Computed values

Be3Zn5S7Se in P3m1 was studied in PBEsol, where its computed band gap equals 2.0 eV.

WSTe in R3m, #160 (at 3 GPa) was studied in HSE06+D3(BJ), where its computed band gap equals 0.9 eV.

lead tungsten oxide (PbWO₃) in Pm3̄m, #221 was studied in LDA, where its computed band gap equals 0.0 eV.

Ca₂AgCd intermetallic in P4/mmm, #123 was studied in HSEsol, where its computed band gap equals 0.0 eV.

Ti2CoAl3 in R-3m (at 4 GPa) was studied in HSE06, where its computed band gap equals 0.0 eV.

CaTiO3 in R-3 was studied in AM05, where its computed band gap equals 3.7 eV. In experiments on CaTiO3 (perovskite), the band gap is 3.5 eV (approximate value).

calcium molybdenum selenide (CaMoSe₄) in I4₁/a, #88 was studied in GW (G0W0@HSE06), where its computed band gap equals 1.1 eV.

iridium palladium platinum oxide (Ir₂PdPtO₈) in Immm, #71 was studied in r²SCAN, where its computed band gap equals 0.0 eV.

AlGa₃NAs₃ in Cm, #8 was studied in PBEsol, where its computed band gap equals 0.0 eV.

Within mBEEF, beta-W (under biaxial strain of -1.5% in the (001) plane) is found to have a computed band gap of 0.0 eV. Experimentally, unstrained W (β, Pm-3n) has a band gap of 0 eV (a metal, no gap).

Within LDA, cesium potassium mercury fluoride (CsKHgF₆) in P3m1, #156 is found to have a computed band gap of 0.0 eV.

Zn₄Be₂S₂Te₃Se in C2, #5 was studied in vdW-DF3-opt1, where its computed band gap equals 1.3 eV.

vanadium tungsten carbide (V₂W₂C₃) in Imm2, #44 was studied in HSE06, where its computed band gap equals 0.0 eV.

Within HSEsol, Cs2KAuF6 in Fm-3m (remark: doubtful: a missing or small moment may come from starting with too little spin, or none) is found to have a computed band gap of 0.0 eV.

Within DSH, cesium silver gold iodide (Cs₆Ag₃AuI₂) in I4mm, #107 is found to have a computed band gap of 0.9 eV.

Within HSE06, AlBa₃O₄F in I4/mcm, #140 is found to have a computed band gap of 5.5 eV.

Within r²SCAN, Mg₃Cd₃Se₅Te in P3m1, #156 is found to have a computed band gap of 1.4 eV.

Within LDA, indium aluminum nitride (In₂AlN₃) in P3̄m1, #164 ((0001) biaxial strain, ε∥ = +2.4%, ε⊥ = 0) is found to have a computed band gap of 0.8 eV.

Ga4Al2As5Sb in P3m1 was studied in LDA, where its computed band gap equals 0.0 eV.

PtKO₆I in P312, #149 was studied in HSE06, where its computed band gap equals 3.9 eV.

Within HSE06, tantalum zinc germanide (TaZnGe₂) in P4/mmm, #123 is found to have a computed band gap of 0.0 eV.

Within HISS, strontium molybdenum oxide (SrMoO₃) in C2/m, #12 is found to have a computed band gap of 0.0 eV.

Within HSE06, orthorhombic OsB₂ ((001) biaxial strain, ε∥ = +2%, ε⊥ = 0) is found to have a computed band gap of 0.0 eV. When unstrained OsB2 (orthorhombic, Pmmn) is measured, the band gap is 0 eV (metallic, no gap).

Within HSE06, lithium barium zirconium sulfide (Li₂Ba₂ZrS₅) in C2/m, #12 is found to have a computed band gap of 1.9 eV.

AlInSbBi in Pmm2, #25 (under biaxial strain of -0.8% in the (010) plane) was studied in PBE0 (remark: doubtful: the run may have ended in a false, metastable or unconverged electronic or spin state), where its computed band gap equals 0.4 eV.

MgZn4S4Se in R3m was studied in HISS, where its computed band gap equals 3.4 eV.

Within HSEsol+SOC, ScIrGa in P-6m2 is found to have a computed band gap of 0.0 eV.

Hf₂MnVPt₄ intermetallic in Cmmm, #65 (in the Mo₂MnVPt₄ lattice) was studied in PBEsol, where its computed band gap equals 0.0 eV.

Within HSE06, LaScRu intermetallic in P4/nmm, #129 is found to have a computed band gap of 0.0 eV.

Ga₃InP₃As in R3m, #160 (under biaxial strain of -0.5% in the (0001) plane) was studied in evGW@r2SCAN, where its computed band gap equals 1.4 eV.

Within HSEsol, Zn₄MgS₃Te₂ in R3m, #160 is found to have a computed band gap of 1.2 eV.

Within HSE06, GaNbO4 in P2/c is found to have a computed band gap of 4.7 eV.